Simulation summary

HSE06@PBE predicts that a 2D sheet of Sb2Te3 (+0.5% in-plane biaxial strain) (remark: doubtful: the step to a band edge, which was taken from another method's bands, may not hold here) has a calculated band gap E_g of 1.04 eV.
GGA-PBEsol gives monoclinic Ge2Sb2Se2Te3 [Cm, No. 8] (biaxially strained by +4.5% in the (001) plane) (remark: doubtful: the gap is so narrow that the bands may be crossed or inverted) a calculated band gap E_g of 0.05 eV.
GGA-PBE predicts that w-BN (+2% biaxial strain parallel to (10-10), zero out-of-plane strain) has a calculated band gap E_g of 5.22 eV. Measurements on unstrained BN (hexagonal, P63/mmc) find a band gap of 6.0 eV (direct).
GGA-PBE predicts that CrTiHfN3 [P3m1] (+2% biaxial strain in the (0001) plane, other dimensions held) has a calculated band gap E_g of 0.00 eV.
BLYP predicts that rhombohedral Ti2NbVN4 [R3m, No. 160] (biaxially strained by +1.5% in the (10-10) plane) has a calculated band gap E_g of 0.00 eV.
GGA-PBE gives orthorhombic MgGa2GeN4 [Pmm2, No. 25] (+2% biaxial strain parallel to (001), zero out-of-plane strain) a calculated band gap E_g of 0.86 eV.
rev-vdW-DF2 gives trigonal W3MoSSe7 [P3m1, No. 156] (biaxially strained by -1% in the (0001) plane) a calculated band gap E_g of 0.86 eV.
revPBE gives SrCaTi2O6 [Cmcm] a calculated band gap E_g of 2.00 eV.
HSE06@PBE predicts that a 2D sheet of BiSbSe2Te has a calculated band gap E_g of 1.28 eV.
DFT-LDA gives orthorhombic GeSiO4 [Cmmm, No. 65] a calculated band gap E_g of 3.41 eV.
DFT-LDA gives trigonal Na2AgI3 [P-3m1, No. 164] a calculated band gap E_g of 2.17 eV.
HSE predicts that tetragonal CsMnAs [P4/nmm, No. 129] has a calculated band gap E_g of 0.00 eV.
HSE06@PBE gives a 2D sheet of SnGeSeTe (ε = +3% along the shortest lattice translation, zero transverse strain) a calculated band gap E_g of 1.20 eV.
r²SCAN predicts that monoclinic W3Ti4MoSi8 [Pm, No. 6] (biaxially strained by -0.8% in the (010) plane) has a calculated band gap E_g of 0.00 eV.
GGA-PBE predicts that rhombohedral Pb2SeTe [R-3m, No. 166] has a calculated band gap E_g of 0.63 eV. In the lab, PbSe0.5Te0.5 (alloy, Fm-3m) shows a band gap of 0.3 eV (300 K, optical gap).
MS2 predicts that trigonal Al4TeSe2S [P3, No. 143] has a calculated band gap E_g of 1.46 eV.